| Formula | Space group | Case | measured | Theory | Remark | ω_max(Γ) [cm^-1] |
|---|---|---|---|---|---|---|
| LaRuRhPt3 | Imma | - | - | SevenNet-l3i5 (machine-learned potential) | without LO-TO splitting | 249 |
| monoclinic Ni2CoAuSe8 | C2/m, monoclinic | - | - | PET-OMat-S (machine-learned potential) | without LO-TO splitting | 258 |
| triclinic C9H8BrNO | P-1, triclinic | at 8 GPa | - | rVV10 | without LO-TO splitting | 3196 |
| monoclinic In6S2Te7 | C2/m, monoclinic | - | - | PET-MAD-S 1.6 (machine-learned potential) | without LO-TO splitting | 279 |
| trigonal KIrTe2 | P-3m1, trigonal | - | - | GAM | without LO-TO splitting | 162 |
| SiGe | P-6m2 | +1.5% biaxial strain in the (10-10) plane | Si0.5Ge0.5 (diamond-type random alloy, Fd-3m): highest zone-centre phonon 490 cm⁻¹ (film, 300 K, Raman scattering) | PET-MAD-S 1.6 (machine-learned potential) | without LO-TO splitting | 450 |
| KP6 | Pm-3m | - | - | HSE06 hybrid DFT | without LO-TO splitting | 681 |
| Mg2CdHg4Te7 | R3m | - | - | PET-MAD-S 1.6 (machine-learned potential) | without LO-TO splitting | 268 |
| tetragonal Sc5Co4In | P4/mmm, tetragonal | - | - | r2SCAN meta-GGA | without LO-TO splitting | 299 |
| rhombohedral CdMn3Se2Te2 | R3m, rhombohedral | - | - | MACE-MPA-0 (machine-learned potential) | not the ground state; without LO-TO splitting | 216 |
| rhombohedral CS14 | R-3m, rhombohedral | - | - | r2SCAN+D3(BJ) | without LO-TO splitting | 1552 |
| monoclinic Y2Sc3GaN6 | Pm, monoclinic | - | - | PET-OMAD-S (machine-learned potential) | without LO-TO splitting | 636 |
| monoclinic H8NC3Cl | P21/c, monoclinic | +2.4% uniaxial deformation along [010], cell otherwise fixed | - | r2SCAN meta-GGA | without LO-TO splitting | 3140 |
| LiVRhTl | F-43m | - | - | r2SCAN meta-GGA | without LO-TO splitting | 397 |
| monoclinic C20H8N2S4 | P21, monoclinic | at 4.5 GPa | - | r2SCAN+D3(BJ) | without LO-TO splitting | 3301 |
| orthorhombic Ti5C2N3 | Immm, orthorhombic | - | - | GGA-PBEsol | without LO-TO splitting | 644 |
| orthorhombic ScLiAlSn | Pmmm, orthorhombic | - | - | HSE06 hybrid DFT | without LO-TO splitting | 367 |
| monoclinic InGaAlSb3 | Cm, monoclinic | -1.5% strain applied along the [001] axis | - | r2SCAN meta-GGA | without LO-TO splitting | 309 |
| tetragonal PdSi2 | I4/mmm, tetragonal | - | - | PET-MAD-S 1.6 (machine-learned potential) | doubtful: it relaxed to a cell whose proportions differ from the given one's by over 8%; without LO-TO splitting | 331 |
| tetragonal RbMgNaTe2 | I-4m2, tetragonal | - | - | GGA-PBEsol | without LO-TO splitting | 243 |
| triclinic C6H12N2S4 | P-1, triclinic | at 4 GPa | - | MACE-MPA-0+D3(BJ) (machine-learned potential) | without LO-TO splitting | 3167 |
| monoclinic CuZnScSe3 | Cm, monoclinic | - | - | MACE-MPA-0 (machine-learned potential) | without LO-TO splitting | 287 |
| orthorhombic Ca4Ni4AlCd | Pmmm, orthorhombic | - | - | PET-OMat-S (machine-learned potential) | without LO-TO splitting | 307 |
| rhombohedral CaTiCl6 | R-3m, rhombohedral | - | - | r2SCAN+D3(BJ) | doubtful: it relaxed to a cell whose proportions differ from the given one's by over 8%; without LO-TO splitting | 367 |
| gray As | - | +1% strain applied along the [1-100] axis | unstrained As (R-3m): highest zone-centre phonon 255.7 cm⁻¹ (single crystal, Raman scattering at room temperature) | PET-OMAD-S+D3(BJ) (machine-learned potential) | doubtful: it relaxed to a cell whose proportions differ from the given one's by over 8%; without LO-TO splitting | 227 |
| rhombohedral PbMn6Te7 | R3m, rhombohedral | - | - | PET-OMat-S (machine-learned potential) | without LO-TO splitting | 186 |
| monoclinic KPbCoH6 | Cm, monoclinic | - | - | MACE-MPA-0 (machine-learned potential) | without LO-TO splitting | 1776 |
| cubic CrNi3S4 | P-43m, cubic | - | - | GGA-PBEsol | without LO-TO splitting | 466 |
| RuSi3O8 | Immm | - | - | SevenNet-l3i5 (machine-learned potential) | without LO-TO splitting | 856 |
| triclinic Zr6RuSe | P-1, triclinic | - | - | MACE-MPA-0 (machine-learned potential) | without LO-TO splitting | 278 |
| Co2Ti3Ge4 | C2/m | - | - | PET-OMat-S (machine-learned potential) | without LO-TO splitting | 319 |
| monoclinic K2TaNbO6 | Cm, monoclinic | +2% uniaxial deformation along [001], cell otherwise fixed | - | GGA-PBEsol | without LO-TO splitting | 816 |